DFT results

Q: What does r2SCAN+rVV10 give for MgZn2O3 (space group Cmc2_1, #36)?
A: The volume per atom is 11.7 Å³/atom.

Q: What does r2SCAN+DMFT at 600 K with a fixed double counting, paramagnetic give for Fe6Ge2B (space group P-62m) (double counting: fixed, kelvin: 600)?
A: The DMFT spectral gap in the paramagnetic state is 0.0 eV and the DMFT long-time local moment along one axis in the paramagnetic state, maximum over sites is 1.64 μB.

Q: What does r2SCAN+rVV10 give for KLiSi2O5 (space group P2_1, #4)?
A: The m*_DOS,e is 0.50 m_e, the density of states effective mass of holes m_dh is 19.51 m_e, the smallest vertical gap to the next band up among states near the conduction band edge is 2.25 eV, the effective electron mass m_n* in the direction of lowest mass is 0.49 m_e, the maximum directional electron effective mass is 0.54 m_e and the energy separation between the CBM and the opposite-spin conduction band edge is 0.00 eV.

Q: What does r2SCAN+rVV10 give for Hg5Cd2 (space group C2/m, #12)?
A: The elongation of the equilibrium morphology is 1.18, the flatness of the equilibrium crystal habit is 1.002, the fractional area of the dominant set of symmetry-equivalent faces on the Wulff polyhedron is 28 %, the ⟨γ⟩_Wulff is 0.55 J m-2, the E_form (5 nm NP) is 0.103 eV atom⁻¹ and the sphericity Ψ of the equilibrium particle shape is 0.94.

Q: What does DFT-HSE06 give for rocksaline MgMoN2?
A: The ε_inf is 10.66, the minimum optical phonon frequency at q = 0 is 124 cm⁻¹ and the highest phonon frequency at Γ with the non-analytical term correction is 830 cm⁻¹.

Task: estimate the r2SCAN+rVV10 result for Pt4Cu3 (space group R-3m, #166).
Answer: volume per atom 13.7 Å³/atom

Task: estimate the DFT-r2SCAN result for a (311)-oriented surface of Ru2TiSi (space group Fm-3m, #225).
Answer: γ_surf 3.14 J m-2

Task: estimate the DFT-r2SCAN result for TiPt (space group P-6m2, #187) (no spin).
Answer: formation enthalpy -0.59 eV atom⁻¹

Q: What does DFT-r2SCAN give for Rb2Tl2PbO6 (space group C2/m, #12)?
A: The incompressibility is 67 GPa.

Q: What does DFT-r2SCAN give for a (112)-oriented surface of Pt5TlSi (space group P4/mmm, #123)?
A: The γ_surf is 1.45 J m-2.

Q: What does DFT-r2SCAN give for Cu48AlSn15 (space group Fmm2, #42)?
A: The calculated bandgap is 0.00 eV.

Task: estimate the DFT-r2SCAN result for InSiS3 (space group P-31m, #162).
Answer: calculated bandgap 1.76 eV

Q: What does DFT-r2SCAN give for a (102)-oriented surface of Nb36PtSi23 (space group Pmm2, #25)?
A: The γ_surf is 2.43 J m-2.

Task: estimate the DFT-r2SCAN result for Ba2NbVO6 (space group I4/mmm).
Answer: maximum magnetic moment on an individual atom 1.42 μB, J_s 0.00 T, Fermi-level spin polarization magnitude 0.00 % and energy gain of the FM state over the most stable alternative spin configuration -26 meV per magnetic atom

Task: estimate the DFT-r2SCAN result for a (11-1)-oriented surface of ordered CuGa0.5Al0.5O2 (space group P2/m, #10).
Answer: γ_surf 0.95 J m-2

Q: What does DFT-r2SCAN give for a (10-10)-oriented surface of Gd3Rh2Tl3 (space group P-62m, #189)?
A: The vacuum work function is 3.66 eV.

Q: What does DFT-r2SCAN give for P as a dilute alloying solute in ZrNbC2 (space group R-3m, #166)?
A: The solution energy of P on the C site is 0.74 eV, the ΔH_sol(P on C site) at saturation is 1.89 eV and the P_C defect relaxation volume ΔV_rel is 10.6 Å3.

Task: estimate the DFT-r2SCAN result for a neutral C vacancy defect (v_C) in ScCoC2 (space group P4/nmm, #129) (C-rich).
Answer: formation enthalpy 0.53 eV

Task: estimate the r2SCAN+rVV10 result for Gd2Rh2Pb (space group Cmmm, #65).
Answer: formation enthalpy -0.73 eV atom⁻¹

Task: estimate the band alignment in G0W0 (on r2SCAN's bands) result for a (0001)-oriented surface of Ge3As2Te6 (space group R-3m, #166).
Answer: ionization energy (G0W0) 4.80 eV and electron affinity χ of the lowest-energy surface from G_0W_0 4.59 eV

Q: What does DFT-r2SCAN give for L21 Fe2CrAl?
A: The shear modulus of elasticity is 82 GPa and the Young's modulus is 205 GPa.

Q: What does DFT-r2SCAN give for a (112)-oriented surface of Ta5GeSi2 (space group I4/mcm, #140)?
A: The γ_surf is 2.33 J m-2.

Task: estimate the DFT-HSE06 result for LaBi3Te6 (space group R3m, #160).
Answer: calculated E_g (direct) 1.22 eV, calculated E_gap with SO coupling 0.23 eV, D_calc 6.85 g cm⁻³ and energy above the convex hull of competing phases 46 meV atom⁻¹

Q: What does r2SCAN+rVV10 give for PbTi2O6 (space group Pbcn)?
A: The volume per atom is 11.2 Å³/atom.

Q: What does r2SCAN+rVV10 give for BiSbSi2Te6 (space group R3)?
A: The calculated E_g (direct) is 0.84 eV.

Q: What does r2SCAN, without spin-orbit coupling, over all directions give for double perovskite Ba2DySbO6?
A: The electron effective mass is 0.41 m_e.

When K2GeAs2 (Ibam) is measured, the volume is 30.58 Å³/atom (diffraction).
Q: What does r2SCAN+rVV10 give for K2GeAs2 (space group Ibam, #72)?
A: The volume per atom is 30.2 Å³/atom.

In experiments on Zn2VO4 (Fd-3m), the density is 5200 kg/m³.
Task: estimate the DFT-HSE06 result for Zn2VO4 (space group Imma).
Answer: calculated E_g (direct) 2.99 eV, D_calc 5.50 g cm⁻³ and energy above the convex hull of competing phases 55 meV atom⁻¹

Task: estimate the DFT-r2SCAN result for a (0001)-oriented surface of La2NBr (space group P6_3/mmc, #194).
Answer: meta-GGA (r2SCAN) adsorption energy for *O -3.06 eV

Q: What does DFT-r2SCAN give for a (10-1)-oriented surface of CaAs2P (space group P-1, #2)?
A: The vacuum work function is 4.62 eV.

Q: What does DFT-r2SCAN give for a (10-11)-oriented surface of VCrGeC (space group P-3m1, #164)?
A: The γ_surf is 1.91 J m-2.

Task: estimate the DFT-r2SCAN result for PdGe (space group P4/nmm).
Answer: calculated bandgap 0.00 eV